DFT results

Pb₆SSeTe₄ [P1], In_Pb center (next to 2 S and 4 Te), 1 in every 18 substituted by hybrid DFT (HSE06) => calculated widest gap near the Fermi level 0.465 eV, calculated gap between filled and empty levels 0.000 eV
TlCaBr₃, In_Ca center in a sheet, 1 in every 6 substituted by HISS => calculated widest gap near the Fermi level 2.127 eV, calculated gap between filled and empty levels 1.123 eV, net spin moment of the cell 1 μB, largest spin moment on one atom 0.414 μB
AlSb [F-43m] by RS-DDH => calculated widest gap near the Fermi level 1.751 eV, calculated gap between filled and empty levels 1.751 eV; vs measured: band gap = 1.6 eV (300 K)
chalcopyrite-type zinc tin antimonide by HISS => calculated widest gap near the Fermi level 0.898 eV, calculated gap between filled and empty levels 0.898 eV; vs measured: band gap = 0.4 eV
La6OsI10 [P-1], neutral La vacancy (site 2 of 3), 34-atom cell by hybrid DFT (HSE06) => calculated widest gap near the Fermi level 1.209 eV, calculated gap between filled and empty levels 0.746 eV, net spin moment of the cell 1 μB, largest spin moment on one atom 0.071 μB
WMoS3Se [P-6m2], V substituting for W (site 2 of 2), 1 in 6 by HSE06+D3(BJ) => calculated widest gap near the Fermi level 0.317 eV, calculated gap between filled and empty levels 0.000 eV
Hg₂Ge₂P₃As [C2], Si_P center (site 2 of 2), 1 in every 12 substituted by hybrid DFT (HSE06) => calculated widest gap near the Fermi level 0.422 eV, calculated gap between filled and empty levels 0.000 eV
lenaite (silver iron sulfide), Cu_Ag center, 1 in every 16 substituted by DFT (r2SCAN) => calculated widest gap near the Fermi level 0.697 eV, calculated gap between filled and empty levels 0.697 eV; vs measured: AgFeS2 (I-42d): band gap = 0.88 eV (nanostructure, optical measurements on nanowire ensembles)
BaNiO₃ (barium nickelate) [P6₃mc], P_Ni center, 25% P-doped by TASK => calculated widest gap near the Fermi level 0.982 eV, calculated gap between filled and empty levels 0.000 eV
PdRb₂N₂O₄Cl₂ [Cmce] by DD-PBE0 (remark: doubtful: the step to a band edge, which was taken from another method's bands, may not hold here) => calculated widest gap near the Fermi level 5.272 eV, calculated gap between filled and empty levels 5.272 eV
AgCsSiAs₂ [C2/m], V_As⁰ center, 30 atoms/cell by MS0 => calculated widest gap near the Fermi level 0.490 eV, calculated gap between filled and empty levels 0.000 eV
Ga₇InSb₈ [Pmm2], Ga_Sb⁰ center (site 2 of 6), 32 atoms/cell by hybrid DFT (HSE06) => calculated widest gap near the Fermi level 0.205 eV, calculated gap between filled and empty levels 0.000 eV
RbGeO₆I [P312], Rbᵢ⁰ center, 27 atoms/cell by hybrid DFT (HSE06) => calculated widest gap near the Fermi level 3.939 eV, calculated gap between filled and empty levels 0.000 eV
Cu2SnCl6 [R3], Cd substituting for Cu (site 2 of 2), 1 in 8 by DD-r2SCANH => calculated widest gap near the Fermi level 1.814 eV, net spin moment of the cell 1 μB, largest spin moment on one atom 0.302 μB
BaPtAs2O8 [C2/m] by DD-RSH-CAM => calculated widest gap near the Fermi level 5.409 eV, calculated gap between filled and empty levels 5.409 eV
MnHgO₃ [R3̄], V_O⁰ center, 40 atoms/cell by DFT-PBEsol => calculated widest gap near the Fermi level 0.477 eV, calculated gap between filled and empty levels 0.477 eV
Rb2ZnGe [Cmcm], neutral Li interstitial, 32-atom cell by DFT (r2SCAN) (remark: doubtful: the moment doesn't fit the electron count, so bands are partly filled on this k-mesh) => calculated widest gap near the Fermi level 0.346 eV, calculated gap between filled and empty levels 0.000 eV
IrCs₂OCl₅ [Cmcm] by DFT (LDA) => calculated widest gap near the Fermi level 0.677 eV, calculated gap between filled and empty levels 0.677 eV
Cs2AgVS4 [Fddd] by hybrid DFT (HSE06) => calculated widest gap near the Fermi level 2.458 eV, calculated gap between filled and empty levels 2.458 eV
NaF3 [R-3m] by DFT (r2SCAN) => calculated widest gap near the Fermi level 2.703 eV, calculated gap between filled and empty levels 2.703 eV
Sr₂HFCl₂ [P4̄m2], Se_Cl center, 1 in every 16 substituted by r2SCAN+D3(BJ)-ATM => calculated widest gap near the Fermi level 3.642 eV, calculated gap between filled and empty levels 0.632 eV
monoclinic tungsten trioxide [P2₁/c], Co_W center (site 1 of 2), 1 in every 8 substituted by r2SCAN0 => calculated widest gap near the Fermi level 3.716 eV, calculated gap between filled and empty levels 3.716 eV, net spin moment of the cell 3 μB, largest spin moment on one atom 0.764 μB; vs measured: WO3 (P21/c): band gap = 2.8 eV (n-type)
wurtzite cadmium selenide [P6₃mc], Ti_Cd center, 5.56% Ti-doped by hybrid DFT (HSE06) => calculated widest gap near the Fermi level 1.276 eV, largest spin moment on one atom 1.578 μB; vs measured: undoped CdSe (P63mc): band gap = 1.8 eV (295 K)
Ac₂PH₂Br [P3̄m1], V_Ac⁰ center, 24 atoms/cell by MS1 => calculated widest gap near the Fermi level 1.796 eV, calculated gap between filled and empty levels 0.000 eV
In6GaP7 [R3], Sn substituting for P (site 3 of 3), 1 in 14 by WC => calculated widest gap near the Fermi level 0.301 eV, calculated gap between filled and empty levels 0.000 eV
CrRbC₂O₆ [R3̄] by DD-r2SCANH => calculated widest gap near the Fermi level 6.464 eV, calculated gap between filled and empty levels 6.464 eV, largest spin moment on one atom 2.643 μB
In3Ga4As7 [R3], neutral In vacancy, 28-atom cell by hybrid DFT (HSE06) => calculated widest gap near the Fermi level 0.801 eV, calculated gap between filled and empty levels 0.000 eV
Ba3TiSn2O9 [P-3m1], La substituting for Ba (site 1 of 2), 1 in 6 by rMS-RPBEl => calculated widest gap near the Fermi level 2.945 eV, calculated gap between filled and empty levels 0.000 eV
Fe₂NaK₃O₈ [P3̄m1], Os_Fe center, 1 in every 4 substituted by r2SCAN+rVV10 => calculated widest gap near the Fermi level 1.371 eV, calculated gap between filled and empty levels 0.000 eV
Cd₃Mg₂Se₂Te₃ [Cm] by hybrid DFT (HSE06) => calculated widest gap near the Fermi level 1.901 eV, calculated gap between filled and empty levels 1.901 eV
Rb4IrO4 [C2/m], neutral O interstitial, 36-atom cell by r2SCAN0 (remark: doubtful) => calculated widest gap near the Fermi level 2.742 eV
InScY₆N₈ [P2/m] by DD-PBE0 => calculated widest gap near the Fermi level 1.207 eV, calculated gap between filled and empty levels 1.207 eV